compound  space group  system  method  result  measured
MnP-type WP  Pnma  +1.5% biaxial strain in the (001) plane  r²SCAN  lattice parameter a 5.823 Å; b 3.315 Å; c lattice constant 6.138 Å; density ρ 12.04 g/cm³; mean nearest-neighbour (NN) spacing 2.468 Å; shortest bond length from W to its first coordination sphere 2.468 Å  WP (MnP-type orthorhombic, Pnma): a = 5.722, b = 3.243, c = 6.211 Å (300 K, Pnma setting, powder X-ray diffraction, on the paper's own axes); unstrained WP (MnP type, Pnma): density 12.06 g/cm³ (direct density measurement)
Sc<sub>2</sub>Ba<sub>2</sub>O<sub>5</sub>  P4/mmm, no. 123  at a pressure of 3 GPa  HSE06  lattice parameter a 4.105 Å; c lattice constant 8.133 Å; density ρ 5.386 g/cm³; mean nearest-neighbour (NN) spacing 2.199 Å; shortest bond length from Ba to its first coordination sphere 2.722 Å; maximum distance from Ba to its first-shell neighbors 3.067 Å  -
Sc3AlN4  Pm-3m  -  HSE06  lattice parameter a 4.411 Å; density ρ 4.217 g/cm³; mean nearest-neighbour (NN) spacing 2.205 Å; shortest bond length from N to its first coordination sphere 2.205 Å; maximum distance from N to its first-shell neighbors 2.205 Å  -
W8Hg  I4/mmm  +1.2% uniaxial strain along [001]  r²SCAN  lattice parameter a 9.591 Å; c lattice constant 3.218 Å; density ρ 18.75 g/cm³; mean nearest-neighbour (NN) spacing 2.710 Å; shortest bond length from W to its first coordination sphere 2.621 Å; maximum distance from W to its first-shell neighbors 3.332 Å  -
BiIn<sub>2</sub>NaI<sub>6</sub>  R3, no. 146  -  HSE06  lattice parameter a 8.503 Å; c lattice constant 21.53 Å; density ρ 4.520 g/cm³; mean nearest-neighbour (NN) spacing 3.177 Å  -
graphite (carbon)  P6<sub>3</sub>/mmc, no. 194  -  r²SCAN+rVV10  lattice parameter a 2.455 Å; c lattice constant 6.674 Å; density ρ 2.290 g/cm³; mean nearest-neighbour (NN) spacing 1.418 Å; shortest bond length from C to its first coordination sphere 1.418 Å; maximum distance from C to its first-shell neighbors 1.418 Å  a = 2.46, c = 6.69 Å (graphite, 293 K), density 3.52 g/cm³ (hexagonal diamond (lonsdaleite, 2H), theoretical density from lattice constants)
Sc<sub>4</sub>S  R-3m, no. 166  at a pressure of 0.5 GPa  r²SCAN  lattice parameter a 3.426 Å; c lattice constant 33.43 Å; density ρ 3.106 g/cm³; mean nearest-neighbour (NN) spacing 2.849 Å; shortest bond length from Sc to its first coordination sphere 2.548 Å; maximum distance from Sc to its first-shell neighbors 3.426 Å  -
cubic perovskite caesium cadmium chloride  -  -  r²SCAN  lattice parameter a 5.260 Å; density ρ 4.013 g/cm³; mean nearest-neighbour (NN) spacing 2.848 Å; shortest bond length from Cl to its first coordination sphere 2.630 Å; maximum distance from Cl to its first-shell neighbors 2.630 Å  a = 5.2 Å (diffraction); CsCdCl3 (P63/mmc): density 3.96 g/cm³ (single crystal, measured density)
Li3Sb  Fm-3m  -  HSE06  lattice parameter a 6.513 Å; density ρ 3.428 g/cm³; mean nearest-neighbour (NN) spacing 2.820 Å; shortest bond length from Sb to its first coordination sphere 2.820 Å; maximum distance from Sb to its first-shell neighbors 2.820 Å  a = 6.572 Å (powder), density 3.34 g/cm³ (β, X-ray density)
Zn<sub>3</sub>CdMg<sub>2</sub>Se<sub>6</sub>  P3m1, no. 156  -  r²SCAN  lattice parameter a 4.116 Å; c lattice constant 20.36 Å; density ρ 4.619 g/cm³; mean nearest-neighbour (NN) spacing 2.505 Å  -
PbWO3  Pm-3m  -  r²SCAN  lattice parameter a 4.001 Å; density ρ 11.38 g/cm³; mean nearest-neighbour (NN) spacing 2.166 Å; mean interatomic distance between lead and its 12 nearest neighbouring atoms 2.829 Å  -
TiTe<sub>2</sub> (titanium ditelluride)  P6<sub>3</sub>mc, no. 186  (0001) plane strained biaxially by +4.5%  r²SCAN+D3(BJ)  lattice parameter a 3.932 Å; c lattice constant 13.04 Å; density ρ 5.764 g/cm³; mean nearest-neighbour (NN) spacing 2.793 Å; shortest bond length from Te to its first coordination sphere 2.790 Å; maximum distance from Te to its first-shell neighbors 2.800 Å  unstrained TiTe2 (CdI2 type, P-3m1): density 6.26 g/cm³ (X-ray diffraction)
ordered Cd<sub>0.5</sub>Zn<sub>0.5</sub>SiSb<sub>0.5</sub>P<sub>1.5</sub>  P1, no. 1  at a pressure of 8 GPa  r²SCAN  lattice parameter a 5.494 Å; b 5.577 Å; c lattice constant 6.493 Å; density ρ 4.614 g/cm³; mean nearest-neighbour (NN) spacing 2.285 Å  -
In<sub>2</sub>AlPd<sub>9</sub>  Immm, no. 71  (001) plane strained biaxially by +2.4%  r²SCAN  lattice parameter a 4.230 Å; b 7.472 Å; c lattice constant 11.95 Å; density ρ 10.68 g/cm³; mean nearest-neighbour (NN) spacing 2.681 Å; shortest bond length from In to its first coordination sphere 2.761 Å  -
AlW<sub>2</sub>V<sub>3</sub>  P4/mmm, no. 123  -  r²SCAN  lattice parameter a 3.124 Å; c lattice constant 8.861 Å; density ρ 10.52 g/cm³; mean nearest-neighbour (NN) spacing 2.633 Å  -
Mg5ZnO6  P-3m1  -  r²SCAN  lattice parameter a 2.982 Å; c lattice constant 14.59 Å; density ρ 4.180 g/cm³; mean nearest-neighbour (NN) spacing 2.103 Å  -
Al<sub>2</sub>InB<sub>2</sub>N<sub>5</sub>  Imm2, no. 44  [001] axis strained uniaxially by +3%  HSE06  lattice parameter a 2.882 Å; b 14.25 Å; c lattice constant 4.497 Å; density ρ 4.684 g/cm³; mean nearest-neighbour (NN) spacing 1.720 Å; shortest bond length from N to its first coordination sphere 1.565 Å  -
KLi2F3  Immm  -  PBEsol  lattice parameter a 3.446 Å; b 4.022 Å; c lattice constant 9.908 Å; density ρ 2.659 g/cm³; mean nearest-neighbour (NN) spacing 2.034 Å  -
Rb3ClBr2  Immm  -  HSE06  lattice parameter a 4.851 Å; b 6.884 Å; c lattice constant 14.58 Å; density ρ 3.080 g/cm³; mean nearest-neighbour (NN) spacing 3.401 Å; mean interatomic distance between rubidium and its 6 nearest neighbouring atoms 3.437 Å  -
NbScSr<sub>2</sub>O<sub>6</sub>  C2/m, no. 12  -  HSE06  lattice parameter a 9.843 Å; b 5.695 Å; c lattice constant 5.721 Å; density ρ 5.198 g/cm³; mean nearest-neighbour (NN) spacing 2.100 Å; β angle of the conventional unit cell 125.4 degrees  -
BaPt2As  I-42d  -2% uniaxial strain along [110]  r²SCAN  lattice parameter a 5.217 Å; c lattice constant 16.19 Å; density ρ 9.084 g/cm³; mean nearest-neighbour (NN) spacing 2.671 Å; shortest bond length from Ba to its first coordination sphere 3.456 Å; maximum distance from Ba to its first-shell neighbors 3.753 Å  -
CuAuSrSi<sub>2</sub>  F222, no. 22  -  PBEsol  lattice parameter a 5.992 Å; b 6.008 Å; c lattice constant 10.07 Å; density ρ 7.410 g/cm³; mean nearest-neighbour (NN) spacing 2.604 Å; mean interatomic distance between gold and its 4 nearest neighbouring atoms 2.497 Å  -
PtRh<sub>5</sub>  P4/mmm, no. 123  -  r²SCAN  lattice parameter a 2.700 Å; c lattice constant 11.51 Å; density ρ 14.05 g/cm³; mean nearest-neighbour (NN) spacing 2.678 Å; mean interatomic distance between platinum and its 12 nearest neighbouring atoms 2.738 Å  -
Mo3Ag  Cmmm  -  r²SCAN  lattice parameter a 3.200 Å; b 4.375 Å; c lattice constant 9.167 Å; density ρ 10.24 g/cm³; mean nearest-neighbour (NN) spacing 2.710 Å  -
ordered Hf<sub>1.5</sub>Ti<sub>0.5</sub>Rh  P4mm, no. 99  -  r²SCAN  lattice parameter a 3.196 Å; c lattice constant 10.42 Å; density ρ 12.31 g/cm³; mean nearest-neighbour (NN) spacing 2.779 Å; shortest bond length from Ti to its first coordination sphere 2.715 Å; maximum distance from Ti to its first-shell neighbors 3.499 Å  -
GdVO<sub>4</sub> (gadolinium vanadate)  P4/nbm, no. 125  [110] axis strained uniaxially by -1%  PBEsol  lattice parameter a 5.461 Å; c lattice constant 4.750 Å; density ρ 6.382 g/cm³; mean nearest-neighbour (NN) spacing 1.837 Å; shortest bond length from Gd to its first coordination sphere 2.374 Å; maximum distance from Gd to its first-shell neighbors 2.389 Å  unstrained GdVO4 (I41/amd): density 5.47 g/cm³ (single crystal)
Hf2MnRh  P4/mmm  -  r²SCAN  lattice parameter a 3.191 Å; c lattice constant 6.391 Å; density ρ 13.13 g/cm³; mean nearest-neighbour (NN) spacing 2.744 Å  -
ordered Si<sub>0.5</sub>Ge<sub>0.125</sub>Sn<sub>0.375</sub>  Cmm2, no. 35  (001) plane strained biaxially by +1.5%  r²SCAN  lattice parameter a 8.367 Å; b 8.475 Å; c lattice constant 5.862 Å; density ρ 4.323 g/cm³; mean nearest-neighbour (NN) spacing 2.507 Å; shortest bond length from Si to its first coordination sphere 2.446 Å  -
Al2B6N5P3  P3m1  -1.5% biaxial strain in the (0001) plane  r²SCAN  lattice parameter a 2.909 Å; c lattice constant 19.77 Å; density ρ 3.230 g/cm³; mean nearest-neighbour (NN) spacing 1.699 Å; shortest bond length from N to its first coordination sphere 1.560 Å; maximum distance from N to its first-shell neighbors 1.875 Å  -
AlGa<sub>3</sub>N<sub>3</sub>P  R3m, no. 160  (0001) plane strained biaxially by +2%  r²SCAN  lattice parameter a 6.798 Å; c lattice constant 8.157 Å; density ρ 4.717 g/cm³; mean nearest-neighbour (NN) spacing 2.016 Å; shortest bond length from Ga to its first coordination sphere 2.017 Å; maximum distance from Ga to its first-shell neighbors 2.230 Å  -
GaPtNb  F-43m, no. 216  -  r²SCAN  lattice parameter a 6.026 Å; density ρ 10.86 g/cm³; mean nearest-neighbour (NN) spacing 2.609 Å  -
MoGaO<sub>4</sub>F  P4/nmm, no. 129  at a pressure of 12 GPa  HSE06  lattice parameter a 6.617 Å; c lattice constant 3.827 Å; density ρ 4.928 g/cm³; mean nearest-neighbour (NN) spacing 1.779 Å; shortest bond length from Mo to its first coordination sphere 1.735 Å; maximum distance from Mo to its first-shell neighbors 1.735 Å  -